- InGa2AlAs4 [Amm2], ε_[100] = -3%, uniaxial: DFT (LDA) E(ε) − E(0) 7.319 meV/atom, σ_uniaxial (tensile > 0) -3.347 GPa
- Co4Al4Si3Ge [I4mm]: DFT-PBEsol formation energy from the elements -0.48 eV per atom
- LiGaC [F-43m]: PET-OMat-S+D3(BJ) (machine-learned potential) (remark: without LO-TO splitting) highest optical phonon frequency at Γ 550 cm-1
- In2Al [C2/m]: SOGGA11 formation energy from the elements 0.08 eV per atom
- Mg3ZnO4 [Pm-3m], +1% biaxial strain parallel to (001): DFT-r2SCAN E(ε) − E(0) 1.739 meV/atom, average in-plane normal stress (+ tensile, − compressive) 3.086 GPa
- NaLi2Nb3O6 [Cm]: DFT-PBEsol mean clamped-ion dielectric constant 8.222, static refractive index n(0) averaged over directions 2.867
- NbMn4In [F-43m]: HSE12s average DOS within approximately ±0.2 eV of the Fermi level 0.122 states/eV per atom, DOS spin polarization near E_F -33.29 %, Hill shear modulus 63.99 GPa, Young's modulus E in the Hill approximation 148.9 GPa, C11 145.8 GPa, C12 37.86 GPa
- BeZnBr4 [I222]: rVV10 mean atomic volume 28.3 Å3/atom
- MoWSe2Te2 [P-6m2]: r²SCAN+rVV10 conduction-band effective mass 0.44 m0
- BaSrMg2 [P4/mmm]: vdW-DF3-opt2 mean atomic volume 37.7 Å3/atom
- Ca2InCuP2 [P-6m2], cell parameters taken from Ca2AuCuP2: DFT-r2SCAN lowest optical phonon frequency at Γ (imaginary shown as negative) -158.2 cm-1
- tetragonal YC2: DFT-HSE06 lowest optical phonon frequency at Γ (imaginary shown as negative) 331.6 cm-1
- PtPd2Al [Fmmm]: DFT-PBEsol elastic Debye temperature θ_D 274.7 K
- MgHgS2 [R-3m]: DFT-PBEsol lowest optical phonon frequency at Γ (imaginary shown as negative) 82.88 cm-1, mean clamped-ion dielectric constant 6.034, static refractive index n(0) averaged over directions 2.457, birefringence (n_e − n_o) 0.908
- CdI2-type SiS2, uniaxial strain ∥ [11-20]: +2.25%, transverse dimensions constant: HSE06+D3(BJ) (remark: without LO-TO splitting) highest optical phonon frequency at Γ 588 cm-1 [experimental value: unstrained SiS2 (bulk chain structure of edge-sharing tetrahedra, Ibam): highest zone-centre phonon 630 cm⁻¹ (Raman)]
- Hf3FeCo2Pt6 [C2/m]: MACE-MPA-0 (machine-learned potential) polycrystalline transverse sound velocity 2.603 km/s, elastic Debye temperature θ_D 348.4 K